Calculated properties

Within hybrid DFT (HSE06), rhombohedral YSc₂AlN₄ [R-3m, #166] is found to have a formation energy of -1.70 eV/atom.

Within DFT (r2SCAN), Mo6RuNi [Pm-3] is found to have an a of 4.913 Å, a ρ of 10.30 g/cm3 and an average distance from each atom to its closest neighbor of 2.518 Å.

CoPt4Ni [P4/mmm] (+0.75% uniaxial strain along [100]) was studied in DFT (r2SCAN), where its net spin moment equals 0.73 Bohr magnetons per atom.

Within hybrid DFT (HSE06), monoclinic WHfSi₂ [P2₁/m, #11] is found to have a calculated band gap of 0.00 eV.

tetragonal Sc₃Ti₃W₂Zn₄ [I4/mmm, #139] was studied in r2SCAN+D3(BJ)-ATM, where its formation energy equals -0.12 eV/atom.

L12 CrPt₃ [Pm-3m, #221] ((001) biaxial strain, ε = +1.5%) was studied in DFT (r2SCAN), where its cell volume per atom equals 15.0 Å³ per atom. In experiments on unstrained CrPt3 (Pm-3m), the volume is 14.52 Å³/atom (diffraction).

Within DFT-PBEsol, MnZnCo2Se4 [P-42m] (remark: doubtful) is found to have a cell volume per atom of 19.7 Å³ per atom.

tetragonal CuCd₂GaO₄ [I-42m, #121] was studied in DFT (r2SCAN) (remark: without LO-TO splitting), where its highest Γ-point phonon frequency equals 621 cm⁻¹.